First-principles data

* epsilon-titanium(II) hydride, applied [001]–[110] shear of +1.12%: r²SCAN phonon-limited resistivity at 300 K 21.4 μΩ cm; vs measured: unstrained TiH2 (Fm-3m): resistivity = 71 μΩ cm (polycrystal, 298 K, AC impedance at 10 Hz)